DFT results

Q: What does DFT-LDA give for half-Heusler TaFeSb?
A: The formation energy is -0.4 eV/atom.

Q: What does GGA-PBE give for Mg2Ge (space group I4/mcm) (remark: doubtful: it includes the strain energy of another functional's geometry)?
A: The formation energy is -0.1 eV/atom.
As measured, Mg2Ge (Fm-3m) has a formation enthalpy of -27.53 kcal/mol (298 K).

Task: estimate the PET-OMAD-S (machine-learned potential) result for rock-salt yttrium monoselenide (space group Fm-3m).
Answer: formation energy -1.9 eV/atom

Q: What does SevenNet-0 (machine-learned potential) give for Li3Zn2 (space group R-3m)?
A: The formation energy is -0.2 eV/atom.

Task: estimate the DFT-LDA result for Heusler ScAg<sub>2</sub>In.
Answer: formation energy -0.4 eV/atom

Q: What does GGA-PBEsol give for B2 YMg?
A: The formation energy is -0.1 eV/atom.
In the lab, it shows a formation enthalpy of -25.2 kJ/mol (powder).

Task: estimate the DFT-LDA result for Li<sub>2</sub>ZnGe (space group F-43m).
Answer: formation energy -0.4 eV/atom

Task: estimate the PET-OMAD-S (machine-learned potential) result for InBN<sub>2</sub> (space group P-4m2).
Answer: formation energy -0.1 eV/atom

Task: estimate the GGA-PBEsol result for scandium orthotantalate (space group I-4m2).
Answer: formation energy -3.3 eV/atom

Q: What does r²SCAN give for TiTaAl<sub>2</sub> (space group Pmmm)?
A: The formation energy is -0.4 eV/atom.

Task: estimate the rev-vdW-DF2 result for Zr<sub>2</sub>HfC<sub>3</sub> (space group P-3m1).
Answer: formation energy -1.0 eV/atom

Q: What does r²SCAN give for AgCuSn (space group F-43m)?
A: The formation energy is 0.1 eV/atom.

Q: What does GGA-PBEsol give for In<sub>3</sub>P<sub>2</sub>N (space group I-4m2)?
A: The formation energy is 0.0 eV/atom.

Q: What does DFT-LDA give for HgZnS2 (space group R3m)?
A: The formation energy is -0.5 eV/atom.

Q: What does r²SCAN give for Sc<sub>4</sub>AsP<sub>3</sub> (space group Pm-3m) (remark: doubtful: it includes the strain energy of another functional's geometry)?
A: The formation energy is -1.7 eV/atom.

Q: What does GGA-PBEsol give for Ge<sub>3</sub>C (space group P-4m2)?
A: The formation energy is 0.5 eV/atom.

Q: What does PET-OMAD-S (machine-learned potential) give for TiMo<sub>2</sub>Al (space group P4/mmm)?
A: The formation energy is -0.1 eV/atom.

Task: estimate the DFT-LDA result for Li<sub>4</sub>HI<sub>3</sub> (space group Pm-3m).
Answer: formation energy -1.1 eV/atom

Task: estimate the GGA-PBEsol result for L12 LaPd<sub>3</sub>.
Answer: formation energy -0.8 eV/atom

Q: What does DFT-LDA give for ScCuSn (space group F-43m)?
A: The formation energy is -0.6 eV/atom.

Task: estimate the PET-OMAD-S (machine-learned potential) result for LaZn (space group Pm-3m).
Answer: formation energy -0.4 eV/atom
In the lab, LaZn (Pm-3m) shows a formation enthalpy of -60 kJ/mol (give or take 0.053, at 298 K, by solution calorimetry in tin).

Q: What does PET-OMat-S (machine-learned potential) give for TaVMoC<sub>2</sub> (space group R3m)?
A: The formation energy is -0.4 eV/atom.

Task: estimate the SevenNet-l3i5 (machine-learned potential) result for RbSe<sub>3</sub>Cl (space group R3m) (remark: doubtful: it relaxed to a cell whose proportions differ from the given one's by over 8%).
Answer: formation energy -0.6 eV/atom

Q: What does r²SCAN give for NbMoAlC (space group P-6m2)?
A: The formation energy is -0.4 eV/atom.

Q: What does GGA-PBE give for LaVBN (space group P4/nmm)?
A: The formation energy is -0.8 eV/atom.

Q: What does GGA-PBEsol give for TaVC<sub>2</sub> (space group P-3m1)?
A: The formation energy is -0.3 eV/atom.

Q: What does DFT-LDA give for BeCuS<sub>2</sub> (space group P-4m2)?
A: The formation energy is -0.7 eV/atom.

Q: What does r²SCAN give for cubic cadmium monosulfide (space group F-43m)?
A: The formation energy is -0.8 eV/atom.
Experimentally, CdS (F-43m) has a formation enthalpy of -147.6 kJ/mol (powder, 298 K, oxide melt drop solution calorimetry).

Task: estimate the GGA-PBEsol result for Ti<sub>3</sub>Ru<sub>2</sub>Al (space group P4/mmm).
Answer: formation energy -0.6 eV/atom

Q: What does PET-OMat-S (machine-learned potential) give for WMoIrPt (space group Pmm2)?
A: The formation energy is -0.3 eV/atom.

Task: estimate the PET-OMAD-S (machine-learned potential) result for Sn3Si5 (space group P-4m2).
Answer: formation energy 0.1 eV/atom

Task: estimate the GGA-PBE result for TiTa<sub>2</sub>Ru<sub>3</sub> (space group P4/mmm) (remark: doubtful: it includes the strain energy of another functional's geometry).
Answer: formation energy -0.4 eV/atom